When LaO3Y (P3m1) (under an applied pressure of 2.5 GPa) is calculated with GW (G0W0@PBE), the computed band-gap energy is 5.68 eV.
We ran HSEsol on ordered Cd0.5Zn0.5S (P3m1) and found that its computed band-gap energy is 2.43 eV.
When F10HfSn3 (Pmmm) (under an applied pressure of 3 GPa) is calculated with PBE0@PBE, the computed band-gap energy is 4.00 eV.
When CSi (R3m) (under an applied pressure of 3 GPa) is calculated with DFT (PBEsol), the computed band-gap energy is 0.00 eV. Measurements on CSi (4H, P63mc) at ambient pressure find a band gap of 3.2 eV (scanning tunnelling spectroscopy).
We ran WC on Al2AsSb (P3m1) (-2% biaxial strain in the (0001) plane) and found that its computed band-gap energy is 0.46 eV.
We ran DFT (PBE) on IrMoSi4Ti2 (Pm) (biaxially strained by -1.5% in the (001) plane) and found that its computed band-gap energy is 0.00 eV.
We ran DFT (PBEsol) on alpha-LiAlO2 (R-3m) (-0.5% biaxial strain in the (11-20) plane) and found that its computed band-gap energy is 6.22 eV.
We ran LAK on Sn5Te4 (I4/mmm) and found that its computed band-gap energy is 0.00 eV.
When O3W (Pm-3m) (under biaxial strain of +2% in the (001) plane, other dimensions fixed) is calculated with DFT (PBEsol), the computed band-gap energy is 0.44 eV. When unstrained O3W (P21/c) is measured, the band gap is 2.76 eV.
We ran DFT (PBEsol) on Mg3Si2Y (P6/mmm) (under an applied pressure of 0.5 GPa) and found that its computed band-gap energy is 0.00 eV.
We ran DFT-LDA on ordered AlP0.5Sb0.5 (R3m) (biaxially strained by +1% in the (0001) plane) and found that its computed band-gap energy is 0.22 eV.
When rock-salt CaS (Fm-3m) (-1% uniaxial strain along [001]) is calculated with GW (G0W0@LDA), the computed band-gap energy is 4.23 eV. In experiments on unstrained CaS (Fm-3m), the band gap is 4.43 eV.
When GeH2O4Pb (I-42d) is calculated with mBJ, the computed band-gap energy is 5.32 eV.
When CdZn3O4 (Pm) (-1% uniaxial strain along [010]) is calculated with PBE+D3, the computed band-gap energy is 0.32 eV. Measurements on CdZn3O4 (alloy, P63mc) find a band gap of 2.46 eV (film, near-band-edge luminescence).
We ran HSE06@PBE on BiGe2Sb3Te8 (Pm) (biaxially strained by -0.75% in the (001) plane) (remark: doubtful: the k-points may have missed a band edge, or a crossing of bands) and found that its computed band-gap energy is 0.42 eV.
When AsGa2N (P3m1) (constrained to the Ga2NP lattice) is calculated with PW91, the computed band-gap energy is 0.00 eV.